Simulation summary

trigonal trimagnesium diarsenide; PET-OMAD-S (machine-learned potential); shear modulus (Hill average) 24.57 GPa; Young's modulus (Hill average) 64.02 GPa; elastic constant C11 97.12 GPa; elastic constant C12 44.99 GPa; elastic constant C13 29.91 GPa; elastic constant C33 86.04 GPa
cubic aluminium antimonide (AlSb) [F-43m], at 8 GPa; DFT (PBEsol); shear modulus (Hill average) 28.14 GPa; Young's modulus (Hill average) 76.17 GPa; elastic constant C11 110.8 GPa; elastic constant C12 74.28 GPa; elastic constant C44 37.64 GPa [measured: AlSb (F-43m) at ambient pressure: shear modulus 32.5 GPa (isotropic average), Young's modulus 83 GPa (polycrystal, 298 K), C11 88 GPa; AlSb (cubic ZnS structure, F-43m) at ambient pressure: C12 44.3 GPa, C44 41.6 GPa]
orthorhombic copper silver sulfide (AgCuS) [Cmcm]; DFT (PBEsol); shear modulus (Hill average) 17.02 GPa; Young's modulus (Hill average) 46.11 GPa; Poisson's ratio (Hill average) 0.355; longitudinal speed of sound in a polycrystal 3.438 km/s; transverse speed of sound in a polycrystal 1.632 km/s; elastic Debye temperature 210.0 K
delafossite CuInO2 [R-3m]; DFT (PBE); shear modulus (Hill average) 35.91 GPa; Young's modulus (Hill average) 97.95 GPa; elastic constant C11 163.1 GPa; elastic constant C12 68.38 GPa; elastic constant C13 92.72 GPa
Sr4H4BrCl3 [I4mm]; PET-OMAD-S (machine-learned potential); shear modulus (Hill average) 24.26 GPa; Young's modulus (Hill average) 60.66 GPa; highest zone-centre vibration of the computed cell 965.7 cm⁻¹; energy of mixing from SrHCl and SrHBr in the P4/nmm structure 5.549 meV/atom; Poisson's ratio (Hill average) 0.250; longitudinal speed of sound in a polycrystal 4.335 km/s
matlockite-type BaFCl [P4/nmm]; DFT (PBEsol); shear modulus (Hill average) 20.34 GPa; Young's modulus (Hill average) 53.44 GPa; elastic constant C11 77.48 GPa; elastic constant C12 26.93 GPa; elastic constant C13 38.39 GPa [measured: C11 71.9 GPa (sound velocities), C12 28.2 GPa (sound velocities), C13 31.9 GPa (sound velocities)]
orthorhombic YSc2AlN4 [Cmmm]; PET-OMAD-S+D3(BJ) (machine-learned potential); shear modulus (Hill average) 137.0 GPa; Young's modulus (Hill average) 337.5 GPa; Poisson's ratio (Hill average) 0.232; longitudinal speed of sound in a polycrystal 8.890 km/s; transverse speed of sound in a polycrystal 5.254 km/s; elastic Debye temperature 780.4 K
wurtzite mercury(II) sulfide [P6_3mc]; DFT (PBEsol); shear modulus (Hill average) 15.68 GPa; Young's modulus (Hill average) 43.26 GPa; elastic constant C11 82.42 GPa; elastic constant C12 52.66 GPa; elastic constant C13 43.65 GPa; elastic constant C33 92.52 GPa
GeSi3 [P-4m2], -0.8% biaxial strain in the (001) plane; DFT (PBEsol); shear modulus (Hill average) 59.76 GPa; Young's modulus (Hill average) 147.3 GPa; elastic constant C11 181.6 GPa; elastic constant C12 33.27 GPa; elastic constant C13 60.17 GPa
cubic RuCuAl [F-43m]; DFT (PBEsol); shear modulus (Hill average) 14.76 GPa; Young's modulus (Hill average) 42.97 GPa; elastic constant C11 177.1 GPa; elastic constant C12 151.6 GPa; elastic constant C44 16.32 GPa; Poisson's ratio (Hill average) 0.455
CsCl-type SiRu [Pm-3m]; PET-OMAD-S (machine-learned potential); shear modulus (Hill average) 113.6 GPa; Young's modulus (Hill average) 295.8 GPa; elastic constant C11 455.3 GPa; elastic constant C12 146.8 GPa; elastic constant C44 92.35 GPa; Poisson's ratio (Hill average) 0.302
beta-cristobalite silicon(IV) oxide [I-42d], +1.5% biaxial strain in the (001) plane; DFT (PBEsol); shear modulus (Hill average) 28.43 GPa; Young's modulus (Hill average) 59.55 GPa; elastic constant C11 85.36 GPa; elastic constant C12 -42.45 GPa; elastic constant C13 12.10 GPa [measured: unstrained SiO2 (amorphous, fused quartz): shear modulus 31 GPa (293 K); unstrained SiO2 (amorphous, fused silica): Young's modulus 72 GPa (fibre)]
cubic Zn4SO3 [P-43m]; DFT (PBEsol); shear modulus (Hill average) 37.67 GPa; Young's modulus (Hill average) 102.5 GPa; highest zone-centre vibration of the computed cell 466.6 cm⁻¹; energy of mixing from ZnS and ZnO in the F-43m structure 74.15 meV/atom; Poisson's ratio (Hill average) 0.360; longitudinal speed of sound in a polycrystal 5.720 km/s
WMoIrPt [Pmm2]; PET-OMat-S (machine-learned potential); shear modulus (Hill average) 153.7 GPa; Young's modulus (Hill average) 391.3 GPa; Poisson's ratio (Hill average) 0.273; longitudinal speed of sound in a polycrystal 5.202 km/s; transverse speed of sound in a polycrystal 2.909 km/s; elastic Debye temperature 388.8 K
ScBi [Fm-3m], on the lattice of ScSb; PET-OMAD-S (machine-learned potential); shear modulus (Hill average) 40.28 GPa; Young's modulus (Hill average) 104.0 GPa; elastic constant C11 201.7 GPa; elastic constant C12 23.13 GPa; elastic constant C44 22.09 GPa; Poisson's ratio (Hill average) 0.290
brucite-type H2CdO2, -2.4% biaxial strain in the (0001) plane; PBE+D3(BJ); shear modulus (Hill average) 22.92 GPa; Young's modulus (Hill average) 60.12 GPa; elastic constant C11 114.1 GPa; elastic constant C12 61.36 GPa; elastic constant C13 26.51 GPa